Simulation summary

Within r²SCAN+D3(BJ), TiGeO4 [I-4m2] (-1.2% biaxial strain in the (110) plane) is found to have a mean electronic relative permittivity of 4.848 and a long-wavelength refractive index (mean over directions) of 2.202.
ScN [P6$_3$/mmc, #194] (using the YN cell parameters) was studied in DFT (PBEsol) (remark: doubtful), where its mean electronic relative permittivity equals 8.010 and its long-wavelength refractive index (mean over directions) equals 2.830. Measurements on ScN (Fm-3m) find an electronic permittivity of 8.3 (film, spectroscopic ellipsometry). Measurements on unstrained ScN (Fm-3m) find a refractive index of 2.46.
Within DFT (PBEsol), GaAl$_2$As$_3$ [Pmn2$_1$, #31] (remark: doubtful) is found to have a mean electronic relative permittivity of 10.70, a mean lattice thermal conductivity at 300 K of 33.39 W/(m K), a mean lattice thermal conductivity at 300 K with a single isotope of each element of 33.64 W/(m K) and a long-wavelength refractive index (mean over directions) of 3.271.
Within DFT (PBEsol), ordered CuAlS$_{1.5}$Te$_{0.5}$ [C2, #5] (+2.25% biaxial strain parallel to (100), zero out-of-plane strain) (remark: doubtful) is found to have a mean electronic relative permittivity of 7.938 and a long-wavelength refractive index (mean over directions) of 2.817.
ordered LuIn$_{1.5}$Ga$_{1.5}$N$_4$ [P3m1, #156] was studied in DFT (PBEsol) (remark: doubtful), where its mean electronic relative permittivity equals 7.603 and its long-wavelength refractive index (mean over directions) equals 2.757.
Within DFT (r2SCAN), AlGa$_3$CO$_4$ [Cc, #9] is found to have a mean electronic relative permittivity of 3.604 and a long-wavelength refractive index (mean over directions) of 1.898.
BaCaAuP [F-43m, #216] was studied in DFT (PBEsol) (remark: doubtful), where its mean electronic relative permittivity equals 23.45, its mean lattice thermal conductivity at 300 K equals 0.803 W/(m K), its mean lattice thermal conductivity at 300 K with a single isotope of each element equals 0.804 W/(m K) and its long-wavelength refractive index (mean over directions) equals 4.843.
ordered Ba$_{0.5}$Sr$_{0.5}$Al$_2$O$_4$ [P-31m, #162] was studied in r²SCAN+D4, where its mean electronic relative permittivity equals 2.931, its long-wavelength refractive index (mean over directions) equals 1.712 and its birefringence (extraordinary less ordinary index) equals -0.025.